DFT results

tetragonal SrRhZn (P4/nmm), (1 0 0) face, 6.7 Å thick layer | HSE03 (remark: doubtful) | WF: 3.17 eV
Mo3Pt5 (Cmmm) | r2SCAN meta-GGA | unit-cell edge length a: 7.782 Å | b-axis length: 8.127 Å | unit-cell parameter c: 3.852 Å | mass density: 17.22 g/cm^3 | mean nearest-neighbor separation: 2.727 Å | average distance between Mo and its 12 nearest neighbours: 2.775 Å
NiAs-type cobalt monoantimonide, (11-20) face, 5.7 Å thick layer | DFT (PBEsol) | surface formation energy: 1.61 J m-2
tetragonal LaPtBN (P4/nmm), (1 0 0) face, 7.6 Å thick layer | r2SCAN meta-GGA | WF: 3.00 eV
trigonal LuPtSn (P31m) | SOGGA11 | density of electronic states g(E) within roughly 0.4 eV on either side of the Fermi level: 0.353 states/eV per atom
monoclinic Sc₂Ni₂Si (C2/c) | vdW-DF3-opt2 | density of electronic states g(E) within roughly 0.2 eV on either side of the Fermi level: 0.697 states/eV per atom
beta-bismuth orthotantalate, Mg incorporated on the Bi sublattice (site 1 of 2), substituted fraction x = 1/4 | TASK | theoretical maximum bandgap in the neighbourhood of the Fermi energy: 3.233 eV | theoretical energy of the lowest unoccupied state relative to the highest occupied state: 0.336 eV [experiment: undoped BiTaO4 (P-1): band gap = 2.77 eV (powder, UV-visible diffuse reflectance)]
trigonal FrCu₃S₂ (P-3m1), neutral O interstitial, 36 atoms per supercell | DFT (PBEsol) (remark: doubtful: the moment doesn't fit the electron count, so bands are partly filled on this k-mesh) | total spin magnetic moment of the cell: 1.773 μ_B | largest single-site spin moment (m_max): 0.395 μ_B
trigonal KLi₂LuSb₂ (P-3m1) | DFT (PBEsol) (remark: without LO-TO splitting) | top zone-centre optical mode: 411 cm-1
monoclinic NaSnF₂Cl (P2₁/m), (0 1 0) face, 9.9 Å thick layer | DFT-LDA (remark: doubtful: it includes the strain energy of another functional's geometry) | surface formation energy: 0.48 J m-2
AgHg2InS4 (Cm), (010) surface, 8.2 Å film | HSE06 hybrid DFT | theoretical electronic band gap: 2.14 eV
Cd4As5P3 (P1) | HSEsol (remark: doubtful: it includes the strain energy of another functional's geometry) | mixing enthalpy with respect to Pna21 CdP₂ and Pna21 CdAs₂: 20.64 meV per atom